crystal, space group, system, expt., method, calculated band gap by G0W0 [eV]
TlAsO3, R-3, -, -, G0W0@r2SCAN, 4.38
Li8Zn4GaGe2VS16, I-4, -, -, G0W0@r2SCAN, 2.80
CsTaWN4, R-3m, -, -, G0W0@r2SCAN, 3.08
Na2(BH4)Cl, P4/nbm, -, -, G0W0@r2SCAN, 9.41
cubic CsK2Sb, -, -, band gap = 1.0 eV, G0W0@r2SCAN, 2.24
WSeS, P-3m1, -, "WSeS (P3m1): optical gap = 1.84 eV (film, 1 layer, photoluminescence band centre)", G0W0@r2SCAN, 0.99
AlV(P2O7)2, P21, -, -, G0W0@r2SCAN, 3.29
(H3O)UO2(HSeO3)(SeO4), P21/c, -, -, G0W0@r2SCAN, 6.43
Ga3SbO6F2, Cmmm, -, -, G0W0@r2SCAN, 4.25
CsAl3Sb2Te2, P42/mmc, -, -, G0W0@r2SCAN, 2.21
CsSi, P42/nmc, -, -, G0W0@r2SCAN, 2.64
Y3AlO6, Cmc21, -, -, G0W0@r2SCAN, 6.77
Nb2Mo2O11, Imm2, -, -, G0W0@r2SCAN, 3.68
SnGe4O(AsO4)6, R-3, -, -, G0W0@r2SCAN, 6.03
LiAlSi2N4, Pc, -, -, G0W0@r2SCAN, 6.82
ZrW2O8, P-1, -, ZrW2O8 (P213): band gap = 4.0 eV, G0W0@r2SCAN, 3.23
β-BiTaO4, -, -, "band gap = 2.77 eV (powder, UV-visible diffuse reflectance)", G0W0@r2SCAN, 4.39
Sr3Nb2O8, R-3m, -, -, G0W0@r2SCAN, 6.50
Tl4Al2SiTe2S5, P-1, -, -, G0W0@r2SCAN, 2.05
AlGeSbO6, P42nm, -, -, G0W0@r2SCAN, 4.80
Y3ScO6, R-3, -, -, G0W0@r2SCAN, 6.80
hexagonal GaS, -, -, band gap = 2.55 eV (derivative of transmittance and reflectance spectra), G0W0@r2SCAN, 2.77
Ba6BiAl(BO3)6, P-3m1, -, -, G0W0@r2SCAN, 5.15
BiScSnO6, P42nm, -, -, G0W0@r2SCAN, 2.60
In4Ga8O15(AsO4)2, P321, -, -, G0W0@r2SCAN, 3.49
Ga2GeS, I-42d, -, -, G0W0@r2SCAN, 1.70
CaSi2O5, P21/c, -, -, G0W0@r2SCAN, 8.35
YWB4, Pbam, -, -, G0W0@r2SCAN, 0.39
RbLiO, Cmce, -, -, G0W0@r2SCAN, 4.85
TiSi(P2O7)2, P-3, -, -, G0W0@r2SCAN, 6.27
NaInGe2N4, Pc, against: water, -, G0W0@r2SCAN, 2.83
HgSCl, P-3m1, -, -, G0W0@r2SCAN, 1.82